DFT results

At the DFT-HSE06 level, ReLa2O5 in I4/m shows a calculated band gap of 2.12 eV. At the DFT-r2SCAN level, sodium cerate (Na2CeO3) in C2/c shows a formation energy of -2.67 eV/atom. At the RPBE level, the (110) face of Al8Fe4Np in I4/mmm shows an adsorption energy of H by RPBE of -0.06 eV, an adsorption energy of OH by RPBE of -0.73 eV and an adsorption energy of H less that of OH by RPBE of 0.67 eV. At the DFT-r2SCAN level, the neutral V_Ti defect in RhTcTi2 in Fm-3m (Ti-rich) shows a formation energy of 3.61 eV. According to DFT-r2SCAN, CuNaTe in P63/mmc has a net magnetic moment of 0.00 μB/atom. According to r²SCAN+rVV10, Pd4PbGeAs2 in Imm2 has a bulk modulus of 125 GPa. At the r²SCAN, against HSE06's band edges level, the Mn_Si defect in TiSi2O6 in C2/c shows a defect's donor level, below the conduction-band bottom of 2.78 eV, a defect's acceptor level, above the valence-band top of 3.48 eV and a defect's deepest level, from the nearer band edge of 2.43 eV. At the r²SCAN+rVV10 level, MgO in Fm-3m shows a bulk modulus of 170 GPa. Experiment gives MgO (Fm-3m) a bulk modulus of 160 GPa (periclase, single crystal, 298 K, adiabatic). According to DFT-r2SCAN, the (001) face of ordered Ba1.5Sr0.5CaWO6 in P1 (remark: with the H2O and NH3 split) has an adsorption energy of H2O on a metal or metalloid ion less that of NH3 of -0.89 eV. At the G0W0 with spin-orbit coupling level, wurtz-stannite SnCdLi2S4 shows a calculated band gap of 3.68 eV. In experiments on SnCdLi2S4 (Pmn21), the band gap is 3.26 eV (powder, diffuse reflectance). According to r²SCAN+rVV10, chalcopyrite CuBS2 has a formation energy of -0.47 eV/atom. At the the study of doping limits (r²SCAN+rVV10, against HSE06's band edges) level, ScSiS3 in P-31m shows a p-type doping limit above the valence-band top of 0.79 eV and a n-type doping limit below the conduction-band bottom of -0.32 eV.